At the PBEsol level, GaAl3BAs5 (space group R3m) (-1.5% biaxial strain in the (0001) plane) shows an average volume per atom of 20.5 Å^3/atom. At the PET-OMat-S (machine-learned potential) level, In2AlGaB2As6 (space group No. 1) shows an average volume per atom of 21.6 Å^3/atom. At the HSEsol level, HgTlAlSeTe3 (space group No. 1) shows an average volume per atom of 31.5 Å^3/atom. At the r2SCAN level, TiNbCoSi2 (space group I-4m2) (at 2.5 GPa) shows an average volume per atom of 15.0 Å^3/atom. At the rMS-RPBEl level, the Zn-Co-In compound ZnCo2In (space group No. 123) shows an average volume per atom of 13.3 Å^3/atom. According to r2SCAN+rVV10, MgScPtAu (space group F-43m) has an average volume per atom of 17.3 Å^3/atom. At the SOGGA11 level, Hf4ZnGaN2 (hafnium zinc gallium nitride) (space group No. 187) shows an average volume per atom of 15.9 Å^3/atom. At the r2SCAN level, Cd2Hg2ZnTe5 (cadmium mercury zinc telluride) (space group No. 160) shows an average volume per atom of 34.0 Å^3/atom. According to HISS, La2MgZnN (space group P4/mmm) (at 3 GPa) has an average volume per atom of 21.9 Å^3/atom. Measurements on ZnSe (F-43m) find a volume of 22.76 Å³/atom (diffraction). At the SevenNet-l3i5 (machine-learned potential) level, ZnSe (zinc selenide) (space group No. 194) shows an average volume per atom of 19.4 Å^3/atom. Measurements on La4Se3O4 (Amm2) find a volume of 21.19 Å³/atom (diffraction). At the MACE-MPA-0 (machine-learned potential) level, La4Se3O4 (space group No. 38) shows an average volume per atom of 21.1 Å^3/atom. Measurements on Al2O3 (R-3c) find a volume of 8.47 Å³/atom (diffraction). According to rigid-ion Morse (force field), Al2O3 (aluminum oxide) (space group No. 160) has an average volume per atom of 8.8 Å^3/atom. According to PBEsol+D3(BJ), Ba2ZnSeO6 (space group No. 225) has an average volume per atom of 12.3 Å^3/atom. According to CAM-B3LYP, Au2CdSiSeS2Te (space group Cm) has an average volume per atom of 26.2 Å^3/atom. At the MACE-MPA-0 (machine-learned potential) level, Ba2IrO6 (barium iridium oxide) (space group No. 225) shows an average volume per atom of 16.2 Å^3/atom. Experiment gives unstrained MgSiO3 (Pbca) a volume of 10.43 Å³/atom (diffraction). At the WC level, MgSiO3 post-perovskite (space group No. 63) (+1% uniaxial strain along [010]) shows an average volume per atom of 8.3 Å^3/atom. At the HSE06 level, ThCr2Si2-type GdIr2Si2 (+2% biaxial strain in the (001) plane) shows an average volume per atom of 16.9 Å^3/atom. Experimentally, unstrained TiO (Fm-3m) has a volume of 9.11 Å³/atom (diffraction). According to HSE06, TiO (titanium oxide) (space group No. 189) (+3% biaxial strain in the (0001) plane) has an average volume per atom of 10.5 Å^3/atom. According to PBEsol, CsK3Cl4 (cesium potassium chloride) (space group No. 65) (+1.5% biaxial strain in the (010) plane) has an average volume per atom of 34.0 Å^3/atom. At the r2SCAN level, Cd3Hg2SSe4 (space group R3m) shows an average volume per atom of 28.4 Å^3/atom. At the vdW-DF-cx level, Zr6WPt (space group I4/mmm) (at 4.5 GPa) shows an average volume per atom of 19.5 Å^3/atom. According to HISS+SOC, NaAlHf2O6 (sodium aluminum hafnium oxide) (space group No. 146) has an average volume per atom of 11.4 Å^3/atom. According to r2SCAN+rVV10, Cu2GeS3 (space group No. 44) (+2.4% uniaxial strain along [001]) has an average volume per atom of 18.2 Å^3/atom. At the PET-MAD-S 1.6 (machine-learned potential) level, AgCuZnGeTe4 (space group No. 82) shows an average volume per atom of 28.9 Å^3/atom. In experiments on GaN (P63mc) at ambient pressure, the volume is 11.52 Å³/atom (diffraction). According to r2SCAN, zinc-blende GaN (at 4 GPa) has an average volume per atom of 11.2 Å^3/atom. According to r2SCAN, the Cu-Ga compound Cu3Ga (space group No. 221) has an average volume per atom of 12.1 Å^3/atom. At the PBEsol level, half-Heusler TiPtGe (space group No. 216) (at 10 GPa) shows an average volume per atom of 16.4 Å^3/atom. According to OFR2, LaPdZnSi2 (lanthanum palladium zinc silicide) (space group No. 119) has an average volume per atom of 17.9 Å^3/atom. According to r2SCAN, Ta2VIr3Rh3Zn3 (space group No. 44) has an average volume per atom of 14.3 Å^3/atom. According to PBEsol, HfGeP (space group No. 129) has an average volume per atom of 17.0 Å^3/atom. According to AM05, YAgSi (yttrium silver silicide) (space group No. 187) has an average volume per atom of 19.5 Å^3/atom. As measured, NbIr3 (Pm-3m) has a volume of 14.72 Å³/atom (diffraction). At the r2SCAN level, NbIr3 (space group Pm-3m) shows an average volume per atom of 14.8 Å^3/atom.